Simulation summary

When In3Ga3As2Sb4 in P3m1 is calculated with SevenNet-l3i5 (machine-learned potential) (remark: without LO-TO splitting), the highest Γ-point phonon frequency is 203 1/cm.
When TaZnSi2 in P4/mmm (on the lattice of TaZnAl2) is calculated with rev-vdW-DF2, the electronic density of states near the Fermi level (within about 0.2 eV) is 0.655 states/eV per atom.
We ran r2SCAN+D3(BJ)+SOC on CsKAgSb in P21/m (-3.6% biaxial strain in the (001) plane) and found that its theoretical lowest direct band-gap energy E_dir is 1.188 eV.
We ran DFT-PBEsol on SrLaAuS3 in Cmcm and found that its lowest optical phonon frequency at Γ (imaginary shown as negative) is 33.57 1/cm, its direction-averaged optical dielectric constant is 7.365 and its orientationally averaged refractive index in the long-wavelength limit is 2.714.
We ran DFT-PBEsol on wolframite-type InTaO4 (ε_biax = +1% in the (001) plane) and found that its E_strain is 2.109 meV/atom and its mean in-plane stress σ∥ (positive = tensile) is 2.763 GPa.
We ran PET-OMAD-S+D3(BJ) (machine-learned potential) on BeZn2CdTe4 in P-42m and found that its lowest optical phonon frequency at Γ (imaginary shown as negative) is 46.95 1/cm.
We ran DFT (LDA) on AsPTe3 in Cm and found that its lowest optical phonon frequency at Γ (imaginary shown as negative) is 45.54 1/cm.
We ran DFT-PBEsol on BaMgAsH in P4/nmm and found that its ΘD (elastic) is 283.6 K.
We ran DFT-r2SCAN on HfSn3O8 in Pmmm and found that its ΘD (elastic) is 530.8 K.
When BaIBr in F-43m is calculated with DD-RSH-CAM+SOC, the theoretical energy gap is 6.34 eV. When BaIBr (Pnma) is measured, the optical gap is 5.35 eV (exciton peak in VUV luminescence excitation spectrum).
We ran DFT (LDA) on SbNTe in P2_1/c ((001)-plane biaxial strain: +3%, cell clamped out of plane) and found that its theoretical lowest direct band-gap energy E_dir is 0.934 eV.
We ran DFT-HSE06 on Ba4ZnBi5 in C2/m and found that its V/N is 38.2 Å³/atom.
When h-BN is calculated with PBEsol on HSE06 bands with spin–orbit coupling, the orientation-averaged electron mobility at 300 K is 52.08 cm²/(V s), the in-plane (basal) electron mobility at 300 K is 74.22 cm²/(V s), the μe along c at 300 K is 7.777 cm²/(V s), the electron mobility along the stress direction at 300 K is 74.22 cm²/(V s), the average electron mobility perpendicular to the stress at 300 K is 41.00 cm²/(V s) and the orientation-averaged mobility of holes at 300 K is 85.29 cm²/(V s). Experiment gives it an electron mobility of 50 cm²/(V s) (hexagonal) and a hole mobility of 20 cm²/(V s) (hexagonal (h-BN)).
When Au6Bi3Te2Se in Cm is calculated with DFT-r2SCAN, the bulk modulus B is 60 GPa.
We ran DFT-HSE06 on eta-AuSn4 in Ccce (uniaxial [100] strain of -3%) and found that its electronic density of states near the Fermi level (within about 0.2 eV) is 0.367 states/eV per atom and its uniaxial stress (tension positive) is -2.054 GPa.
When Al3GaPNAs2 in Amm2 is calculated with vdW-DF-cx, the mixing enthalpy with respect to Amm2 Al3GaN2As2 and Amm2 Al3GaP2As2 is 80.85 meV/atom.
When CdBiSbF8 in Cm is calculated with rVV10, the V/N is 15.6 Å³/atom.
When AgTi2As3 in P-4m2 is calculated with PET-OMat-S (machine-learned potential), the lowest optical phonon frequency at Γ (imaginary shown as negative) is 58.32 1/cm.
We ran DFT-r2SCAN on ordered K0.6Li0.4I in Imm2 and found that its ε(0) is 5.4.
We ran PBE0 on HgPbF6 in R-3 (remark: doubtful: it relaxed to a cell whose proportions differ from the given one's by over 8%) and found that its theoretical energy gap is 3.73 eV.
When TiTaIn2 in P4/mmm is calculated with DFT-PBEsol, the electronic density of states near the Fermi level (within about 0.2 eV) is 0.617 states/eV per atom, the Hill shear modulus is 59.18 GPa, the Young's modulus (Voigt–Reuss–Hill average) is 153.9 GPa, the elastic tensor component C11 is 250.5 GPa, the elastic tensor component C12 is 50.65 GPa and the elastic tensor component C13 is 94.38 GPa.
When ordered Ge0.25Si0.75 in P-4m2 (ε_biax = +0.75% in the (001) plane) is calculated with DFT-PBEsol (remark: doubtful: two programs disagree under PBEsol), the average κL at 300 K is 70.69 W/mK and the c-axis lattice thermal conductivity at 300 K is 61.95 W/mK. When Ge0.25Si0.75 (alloy, amorphous) is measured, the thermal conductivity is 0.76 W/(m K) (298 K, cross-plane, sputtered film).
We ran PET-MAD-S 1.6+D3(BJ) (machine-learned potential) on ordered HfS1.5Se0.5 in Pm ((100)-plane biaxial strain: -2.25%, cell clamped out of plane) and found that its E_strain is 11.85 meV/atom and its mean in-plane stress σ∥ (positive = tensile) is -3.816 GPa.
We ran DFT-HSE06 on Ti2CN4 in P-3m1 (using the Hf2CN4 cell parameters) and found that its average nearest-neighbor distance is 1.668 Å and its average Ti-site bond length (4 nearest neighbors) is 2.054 Å.
We ran DFT-PBEsol on InAl2NP2 in P3m1 (4 GPa) (remark: without LO-TO splitting) and found that its highest Γ-point phonon frequency is 703 1/cm.
When HfPd3Zn2 in P4/mmm is calculated with r2SCAN+D3(BJ), the V/N is 15.2 Å³/atom.
We ran DFT (LDA) on Zn2SeTe in P-4m2 (+1.5% uniaxial strain along [001], other dimensions held) and found that its theoretical energy gap is 0.89 eV. When unstrained ZnSe0.5Te0.5 (alloy, F-43m) is measured, the band gap is 2.3 eV.
When KGaPH in P3m1 is calculated with DFT-r2SCAN, the mass density is 2.936 g/cm^3, the average nearest-neighbor distance is 2.055 Å, the a is 3.922 Å, the c-axis lattice parameter is 5.980 Å and the average K-site bond length (3 nearest neighbors) is 2.560 Å.
When ZrSi5C4Ge2 in P3m1 is calculated with MS1, the electronic density of states near the Fermi level (within about 0.4 eV) is 0.226 states/eV per atom.
We ran SevenNet-0 (machine-learned potential) on Ga3AlN3As in Pm (ε_biax = +1.2% in the (001) plane) and found that its E_strain is 1.581 meV/atom and its mean in-plane stress σ∥ (positive = tensile) is 1.565 GPa.
We ran r2SCANh on AlB4N3P2 in R3m (ε_biax = -2% in the (0001) plane) and found that its theoretical energy gap is 0.81 eV.
When cubic TiAl3 (ε_biax = +0.5% in the (001) plane) is calculated with DFT-HSE06, the electronic density of states near the Fermi level (within about 0.2 eV) is 0.495 states/eV per atom, the ⟨vF⟩ is 5.831 10⁵ m/s, the E_strain is 0.493 meV/atom and the mean in-plane stress σ∥ (positive = tensile) is 1.084 GPa.